Simulation summary

[DFT-r2SCAN] Cu4B4TeSSe6 (P1, no. 1): atomic volume = 17.1 Å³ per atom
[DFT-HSE06] IrGe4 (P3_121, no. 152), (0001) in-plane biaxial strain of -1.5%: atomic volume = 17.0 Å³ per atom
[DFT-PBEsol] K2TcFCl5 (I4mm): atomic volume = 23.9 Å³ per atom
[vdW-DF3-opt2] In2GaN3 (P-4m2, no. 115): atomic volume = 14.2 Å³ per atom
[DFT-PBEsol] WFeNi6 (P4/mmm, no. 123), at 7.5 GPa: atomic volume = 10.8 Å³ per atom
[DFT-r2SCAN] Al4Zr2C5 (R-3m, no. 166), (10-10) in-plane biaxial strain of -1.5%: atomic volume = 11.7 Å³ per atom [experiment: unstrained Al4Zr2C5 (R3m): volume 11.86 Å³/atom (diffraction)]
[rev-vdW-DF2] Hf3Ti2Se9Te (P3m1), at 1.5 GPa: atomic volume = 23.2 Å³ per atom
[SCAN+rVV10] AlSeF (C2/m, no. 12): atomic volume = 19.0 Å³ per atom
[DFT-HSE06] Ta2MoFe (Fm-3m, no. 225): atomic volume = 15.3 Å³ per atom
[DFT-HSE06] Cu3As2O8 (P-1, no. 2), -2.25% uniaxial strain parallel to [100] (remark: not the ground state): atomic volume = 12.2 Å³ per atom [experiment: unstrained Cu3As2O8 (P21/c): volume 11.85 Å³/atom (diffraction)]
[DFT-HSE06] PbLiSeF (P4/nmm): atomic volume = 19.2 Å³ per atom
[DFT-PBEsol] wurtzite mercuric telluride (P6_3mc, no. 186): atomic volume = 34.8 Å³ per atom [experiment: HgTe (F-43m): volume 33.70 Å³/atom (diffraction)]
[DFT-r2SCAN] Ca3Cu3Ga6Sn2Si (C2, no. 5): atomic volume = 19.6 Å³ per atom
[DFT-PBEsol] Nd2MnReGa2 (P-4m2, no. 115): atomic volume = 20.7 Å³ per atom
[PET-OMat-S (machine-learned potential)] Ca6W2N6O (R-3): atomic volume = 16.9 Å³ per atom
[DFT-HSE06] LiLuS2 (R-3m), -3% biaxial strain in the (0001) plane: atomic volume = 18.6 Å³ per atom
[rev-vdW-DF2] WNb3S7Te (Pm, no. 6), at 1.5 GPa: atomic volume = 19.4 Å³ per atom
[DFT-PBEsol] CaCe3Se4 (Cmmm): atomic volume = 25.1 Å³ per atom
[GFN1-xTB (tight binding)] PbTi3O7 (P2_1/m, no. 11), -2% uniaxial strain parallel to [100]: atomic volume = 10.6 Å³ per atom
[DFT-PBEsol] Ir2NbVO8 (Pmmm, no. 47): atomic volume = 10.7 Å³ per atom
[AM05] NaSr2Ca2B3N6 (Fmmm): atomic volume = 14.2 Å³ per atom
[TM] Pt2CuAl (P4/mmm, no. 123): atomic volume = 13.6 Å³ per atom
[DFT-HSE06] Ga2Al2PAs3 (P3m1), +2% uniaxial strain along [0001]: atomic volume = 22.6 Å³ per atom
[AM05] RbTl3I4 (Cmmm, no. 65): atomic volume = 45.1 Å³ per atom
[PET-OMAD-S (machine-learned potential)] BiSbTe2Se2 (Cm, no. 8) (remark: doubtful: it relaxed to a cell whose proportions differ from the given one's by over 8%): atomic volume = 28.9 Å³ per atom
[MACE-MPA-0 (machine-learned potential)] CoSbTe (Pmn2_1, no. 31): atomic volume = 21.2 Å³ per atom
[DFT-r2SCAN] rock-salt CdTe (Fm-3m), -0.75% biaxial strain in the (110) plane: atomic volume = 27.9 Å³ per atom [experiment: unstrained CdTe (F-43m): volume 34.01 Å³/atom (diffraction)]
[OFR2] Sc4GeAsTe2 (P2/m, no. 10): atomic volume = 22.6 Å³ per atom
[BEEF-vdW] Ge6Se5Te (C2/m), at 8 GPa: atomic volume = 21.4 Å³ per atom
[rev-vdW-DF2] rock-salt tantalum monocarbide (Fm-3m, no. 225), (111) in-plane biaxial strain of -3.6%: atomic volume = 10.5 Å³ per atom [experiment: unstrained TaC (Fm-3m): volume 11.04 Å³/atom (diffraction)]
[GAM] Ca2MgSbBi (Cmc2_1, no. 36): atomic volume = 30.9 Å³ per atom
[DFT-PBEsol] Ru4RhNi (P3m1), at 7.5 GPa: atomic volume = 12.7 Å³ per atom